{"compound": "Ga₄TeSe₃", "space_group": "P3m1, No. 156", "system": "neutral Ga antisite on the Se site (GaSe) (site 2 of 3), 32-atom simulation cell", "method": "rev-vdW-DF2", "calculated gap between the highest occupied and lowest unoccupied levels [eV]": 0.000}
{"compound": "beta-MoSi₂", "method": "GGA-PBEsol", "calculated gap between the highest occupied and lowest unoccupied levels [eV]": 0.043}
{"compound": "In₄P₃As", "space_group": "Pm, No. 6", "system": "N replacing P (NP) (site 3 of 3), 1 of 12 replaced", "method": "GGA-PBE", "calculated gap between the highest occupied and lowest unoccupied levels [eV]": 0.000}
{"compound": "AlSb", "space_group": "P3m1", "system": "neutral Al-on-Sb antisite, under +1% of biaxial strain in the (0001) plane, 36-atom cell", "method": "HSEsol", "calculated gap between the highest occupied and lowest unoccupied levels [eV]": 0.133, "largest atomic spin magnetic moment [μ_B]": 0.122}
{"compound": "In2GaP3", "space_group": "P3m1", "system": "neutral P vacancy (site 6 of 6), 36-atom cell", "method": "optB88-vdW", "calculated gap between the highest occupied and lowest unoccupied levels [eV]": 0.000}
{"compound": "shcherbinaite (V₂O₅)", "system": "Sn replacing vanadium (Sn_V), doped with 12.5% tin", "method": "HSE", "calculated gap between the highest occupied and lowest unoccupied levels [eV]": 2.890, "net spin magnetisation per cell [μ_B]": 1, "largest atomic spin magnetic moment [μ_B]": 0.761}
{"compound": "Sn2GeSeTe2", "space_group": "P3m1", "system": "In substituting for Sn (6-fold site), 25% In", "method": "GGA-PBEsol", "calculated gap between the highest occupied and lowest unoccupied levels [eV]": 0.000}
{"compound": "marcasite RuP₂", "system": "neutral vacant Ru site (VRu), 24-atom simulation cell", "method": "HSE", "calculated gap between the highest occupied and lowest unoccupied levels [eV]": 0.048}
{"compound": "SnSi5Ge6", "space_group": "P31m", "system": "P substituting for Ge (site 3 of 3), 1 in 18", "method": "GGA-PBEsol", "calculated gap between the highest occupied and lowest unoccupied levels [eV]": 0.000}
{"compound": "WMoS2Se2", "space_group": "P-3m1", "system": "Bi substituting for W, 1 in 6", "method": "DFT-LDA", "calculated gap between the highest occupied and lowest unoccupied levels [eV]": 0.000}
{"compound": "In5As2Sb3", "space_group": "Cm", "system": "neutral As vacancy (site 2 of 2), 30-atom cell", "method": "GGA-PBE", "calculated gap between the highest occupied and lowest unoccupied levels [eV]": 0.000}
{"compound": "GeSi₂", "space_group": "Cm, No. 8", "system": "C replacing Ge (CGe) (site 4 of 4), 1 of 12 replaced", "method": "GFN1-xTB (tight binding)", "calculated gap between the highest occupied and lowest unoccupied levels [eV]": 0.025}
{"compound": "rhombohedral BaTiO3", "space_group": "R3m", "system": "Fe substituting for Ti, 1 in 7", "method": "HSE", "calculated gap between the highest occupied and lowest unoccupied levels [eV]": 2.714, "largest atomic spin magnetic moment [μ_B]": 2.019}
{"compound": "Li₃Co₂VO₆", "space_group": "C2/m, No. 12", "system": "neutral vacant Li site (Va_Li) (site 2 of 2), 24-atom simulation cell", "method": "GGA-PBEsol", "calculated gap between the highest occupied and lowest unoccupied levels [eV]": 0.000}
{"compound": "Cd₅ZnSSe₅", "space_group": "Cm, No. 8", "system": "Au replacing Cd (AuCd) (site 1 of 5), doped with 20% gold", "method": "DFT-LDA", "calculated gap between the highest occupied and lowest unoccupied levels [eV]": 0.000}
{"compound": "AuCuO", "space_group": "Cmme, No. 67", "system": "neutral Au antisite on the Cu site (AuCu), 24-atom simulation cell", "method": "GGA-PBE", "calculated gap between the highest occupied and lowest unoccupied levels [eV]": 0.156}
{"compound": "rhombohedral AgBiSe₂", "space_group": "R3̄m, No. 166", "method": "GGA-PBEsol", "calculated gap between the highest occupied and lowest unoccupied levels [eV]": 0.042}
{"compound": "ZrSnS₃Se", "space_group": "P3m1, No. 156", "system": "In replacing Sn (InSn), 1 of 4 replaced", "method": "DFT-LDA", "calculated gap between the highest occupied and lowest unoccupied levels [eV]": 0.000}
{"compound": "Mo2Se3Te", "space_group": "Pmn21", "system": "neutral Se interstitial, 24-atom cell", "measured": "Mo2Se3Te (alloy, P63/mmc): optical gap 1.42 eV (1 layer, photoluminescence peak)", "method": "DFT-LDA", "remark": "doubtful: the cells may differ in a second way, such as a distortion that only some of them made, so their differences needn't come from the stated change", "calculated gap between the highest occupied and lowest unoccupied levels [eV]": 0.172, "calculated largest spacing between adjacent energy levels near the Fermi level [eV]": 0.228}
{"compound": "SnGeO₄", "space_group": "Pnc2, No. 30", "system": "neutral vacant Ge site (VGe), 24-atom simulation cell", "method": "HSE", "calculated gap between the highest occupied and lowest unoccupied levels [eV]": 1.911, "net spin magnetisation per cell [μ_B]": 4, "largest atomic spin magnetic moment [μ_B]": 0.719}
{"compound": "Sn₂GeSi₉", "space_group": "P31m, No. 157", "system": "neutral Cu at an interstitial site (Cuᵢ), 36-atom simulation cell", "method": "r²SCAN", "calculated gap between the highest occupied and lowest unoccupied levels [eV]": 0.000}
{"compound": "InBP2", "space_group": "P-4m2", "system": "Sn substituting for In, 1 in 8", "method": "PBE+D3", "calculated gap between the highest occupied and lowest unoccupied levels [eV]": 0.000}
{"compound": "Ge₄Si₃", "space_group": "Cm, No. 8", "system": "neutral vacant Ge site (VGe) (site 6 of 8), 42-atom simulation cell", "method": "GFN1-xTB (tight binding)", "calculated gap between the highest occupied and lowest unoccupied levels [eV]": 0.000}
{"compound": "WMo3Te8", "space_group": "Imm2", "system": "neutral Te vacancy (site 3 of 4), 24-atom cell", "method": "DFT-LDA", "calculated gap between the highest occupied and lowest unoccupied levels [eV]": 0.079}